{"formula": "SnGe3Si2N8", "sg": "Pm, #6", "case": "neutral N vacancy (VN) (site 4 of 8), 28-site supercell", "xc": "vdW-DF2", "remark": "doubtful", "M_tot per cell [Bohr magnetons]": 0.500, "largest atomic spin magnetic moment [Bohr magnetons]": 0.139}
{"formula": "Mg2CdZnO4", "sg": "P4/mmm", "xc": "PBE+U", "calculated widest band gap in the vicinity of the Fermi level [eV]": 0.334, "calculated energy separation between the highest filled and lowest empty states [eV]": 0.334}
{"formula": "SnZnI2Br4", "case": "isolated sheet", "xc": "GGA-PBEsol", "ionisation energy [eV]": 6.6}
{"formula": "MoNbSSe3", "sg": "P3m1, #156", "xc": "SCAN", "remark": "doubtful", "density of states within about 0.4 eV of the Fermi energy [states/eV per atom]": 0.357}
{"formula": "BAlN2", "sg": "Pmn21", "case": "(010) surface, 15.1 Å film", "xc": "GGA-PBEsol", "remark": "doubtful: the gap is so narrow that the bands may be crossed or inverted", "calculated lowest direct bandgap [eV]": 0.261}
{"formula": "MoSeTe", "sg": "P-6m2, #187", "case": "As incorporated on the Te sublattice (AsTe), 25% As-doped, under +1% (0001) epitaxial strain", "xc": "GGA-PBEsol", "calculated energy separation between the highest filled and lowest empty states [eV]": 0.000}
{"formula": "Bi2Te2S", "sg": "R-3m, #166", "case": "isolated sheet, 1-layer-thick film", "xc": "r2SCAN+rVV10", "ionisation energy [eV]": 5.6}
{"formula": "L12 Pd3Co (111) surface", "case": "t_film = 6.7 Å", "xc": "GGA-PBE", "calculated band-gap energy [eV]": 0.0}
{"formula": "orthorhombic Ag2SO4", "sg": "Fddd", "case": "(001) surface, 12.3 Å film", "xc": "GGA-PBE", "calculated lowest direct bandgap [eV]": 1.380}
{"formula": "B1 lead selenide (110) surface", "case": "t_film = 6.6 Å", "xc": "GGA-PBEsol", "work function φ [eV]": 4.5}
{"formula": "CdHgTe2", "sg": "P3m1", "case": "(11-20) surface, 6.9 Å film", "xc": "DFT-LDA", "ionisation energy [eV]": 5.5}
{"formula": "AlGaGeO5", "sg": "Pc, #7", "case": "neutral Al vacancy (VAl) (5-fold site), supercell size: 32 atoms, reference: pure elements", "xc": "r2SCAN meta-GGA", "remark": "doubtful: it includes the strain energy of another functional's geometry", "formation enthalpy [eV]": 13.6}
{"formula": "B20 cobalt monogermanide (001) surface", "case": "t_film = 9.1 Å", "xc": "SCAN", "calculated band-gap energy [eV]": 0.0, "measured": "bulk CoGe (P213): band gap = 0 eV (metallic, no gap)"}
{"formula": "In3AlN4", "sg": "Pm", "xc": "GGA-PBE", "mean interatomic distance between indium and its 4 nearest neighbouring atoms [angstrom]": 2.175}
{"formula": "Pb3Y", "sg": "Pm-3m, #221", "xc": "r2SCAN meta-GGA", "average electron speed at the Fermi level [10⁵ m/s]": 6.386}
{"formula": "CuCo", "sg": "P4/mmm, #123", "xc": "TPSS", "magnetization M [μB per atom]": 0.9}